Computed values

Q: What does r2SCAN meta-GGA give for tellurium-site iodine in hexagonal Pd1 Sr1 Te1 (P6_3/mmc) (1/18 substitution)?
A: The unit-cell parameter a is 4.656 Å, the c-axis length is 8.534 Å, the mean dopant-site bond length (CN = 3) is 2.785 Å and the lattice volume change on a per-atom basis is 0.446 %.

Task: estimate the r2SCAN meta-GGA result for CaSc2Pt3 (P4/mmm).
Answer: unit-cell parameter a 3.291 Å and c-axis length 10.40 Å

Q: What does r2SCAN meta-GGA give for indium-site lead in tetragonal Ca2 In1 Pd1 (P4/mmm) (1/8 substitution) (remark: doubtful: the k-mesh, or the interpolation on it, may be too coarse)?
A: The unit-cell parameter a is 3.500 Å, the c-axis length is 8.135 Å and the mean dopant-site bond length (CN = 14) is 3.524 Å.

Q: What does r2SCAN meta-GGA give for monoclinic C1 Ge4 Sn1 (Cm)?
A: The unit-cell parameter a is 12.91 Å, the b lattice parameter is 11.47 Å and the c-axis length is 10.98 Å.

Task: estimate the HSE06 hybrid DFT result for tellurium-site bismuth in orthorhombic Cs1 Te1 (Pbam) (1/16 substitution).
Answer: unit-cell parameter a 6.394 Å, b lattice parameter 11.87 Å, c-axis length 5.089 Å, mean separation between the doped site and its nearest neighbour (NN) 2.824 Å and lattice volume change on a per-atom basis 3.388 %

Task: estimate the r2SCAN meta-GGA result for copper-site manganese in orthorhombic Au1 Cu1 Zn2 (Pmmn) (1/8 substitution).
Answer: unit-cell parameter a 4.433 Å, b lattice parameter 5.534 Å, c-axis length 4.633 Å, mean dopant-site bond length (CN = 12) 2.750 Å and lattice volume change on a per-atom basis 0.786 %

Q: What does r2SCAN meta-GGA give for tetragonal Ni2 Se2 Tl1 (I4/mmm)?
A: The unit-cell parameter a is 3.877 Å and the c-axis length is 13.37 Å.
In the lab, Ni2 Se2 Tl1 (I4/mmm) shows a = 3.866, c = 13.41 Å (diffraction).

Q: What does r2SCAN meta-GGA give for nickel-site tantalum in 2H-barium nickelate (1/6 substitution)?
A: The unit-cell parameter a is 5.705 Å, the c-axis length is 4.856 Å, the mean dopant-site bond length (CN = 6) is 1.989 Å and the lattice volume change on a per-atom basis is 3.629 %.

Task: estimate the r2SCAN meta-GGA result for aluminum-site antimony in B2 ruthenium aluminide (6.25% Sb doping).
Answer: unit-cell parameter a 2.997 Å, mean dopant-site bond length (CN = 8) 2.612 Å and lattice volume change on a per-atom basis 1.477 %

Q: What does r2SCAN meta-GGA give for LaPo (Fm-3m)?
A: The unit-cell parameter a is 6.647 Å, the theoretical density is 7.868 g/cm3, the avg. NN distance r_NN is 3.324 Å and the average distance d_avg from La to the 6 nearest atoms is 3.324 Å.

Task: estimate the r2SCAN meta-GGA result for NbPdGe (P-62m).
Answer: unit-cell parameter a 6.558 Å and c-axis length 3.837 Å

Task: estimate the r2SCAN meta-GGA result for cobalt-site manganese in tetragonal Al1 Co2 U2 (P4/mbm) (1/12 substitution).
Answer: unit-cell parameter a 7.061 Å, c-axis length 3.342 Å, mean dopant-site bond length (CN = 9) 2.702 Å and lattice volume change on a per-atom basis -0.128 %

Q: What does r2SCAN+rVV10 give for V2ReMoS8 (Pmm2)?
A: The unit-cell parameter a is 3.143 Å, the b lattice parameter is 12.16 Å and the c-axis length is 5.462 Å.

Task: estimate the DFT (PBEsol) result for a film with its surfaces parallel to the (10-10) planes of Au1 Co1 Sn4 (~8 Å slab cut parallel to the {211} planes of the cubic parent structure).
Answer: unit-cell parameter a 4.466 Å, b lattice parameter 22.70 Å, avg. NN distance r_NN 2.608 Å and z_max − z_min of the atomic positions 6.792 Å

Task: estimate the HSE06 hybrid DFT result for orthorhombic Ag1 As1 Ca1 O4 (Cmcm).
Answer: unit-cell parameter a 5.879 Å, b lattice parameter 9.442 Å and c-axis length 7.083 Å

Q: What does r2SCAN+D3(BJ) give for orthorhombic silicon disulfide?
A: The unit-cell parameter a is 5.502 Å, the b lattice parameter is 9.593 Å and the c-axis length is 5.517 Å.
In experiments on it, a = 5.564 Å (structure determination, on the paper's own axes).

Q: What does r2SCAN meta-GGA give for copper-site iridium in infinite-layer CaCuO2 (1/8 substitution)?
A: The unit-cell parameter a is 3.859 Å, the c-axis length is 3.182 Å, the mean dopant-site bond length (CN = 4) is 1.956 Å and the lattice volume change on a per-atom basis is 1.891 %.

Q: What does r2SCAN meta-GGA give for monoclinic Al1 Ga3 In4 Sb8 (Pm)?
A: The unit-cell parameter a is 7.761 Å, the b lattice parameter is 4.473 Å and the c-axis length is 14.74 Å.

Task: estimate the r2SCAN meta-GGA result for rhodium-site strontium in hexagonal Rh3 W1 (P6_3/mmc) (5.56% Sr doping).
Answer: unit-cell parameter a 5.554 Å, c-axis length 4.407 Å, mean dopant-site bond length (CN = 12) 2.866 Å and lattice volume change on a per-atom basis 4.428 %

Task: estimate the HSE06 hybrid DFT result for rhombohedral Mg1 N2 Ti1 (R-3m).
Answer: unit-cell parameter a 2.999 Å, c-axis length 14.91 Å, theoretical density 4.297 g/cm3, avg. NN distance r_NN 2.101 Å and minimum interatomic distance 2.069 Å

Q: What does r2SCAN meta-GGA give for monoclinic Al1 N7 Sc5 Y1 (Cm)?
A: The unit-cell parameter a is 13.92 Å, the b lattice parameter is 3.187 Å and the c-axis length is 7.820 Å.

Task: estimate the r2SCAN meta-GGA result for cubic Co1 Ru1 V6 (Pm-3).
Answer: unit-cell parameter a 4.685 Å

Task: estimate the r2SCAN meta-GGA result for Pt2PdTe6 (P-31m).
Answer: unit-cell parameter a 7.027 Å, c-axis length 5.383 Å, theoretical density 9.105 g/cm3, avg. NN distance r_NN 2.706 Å and minimum interatomic distance 2.703 Å

Q: What does DFT (PBEsol) give for cubic Co1 Cu1 Ni1 Si1 (F-43m)?
A: The unit-cell parameter a is 5.526 Å.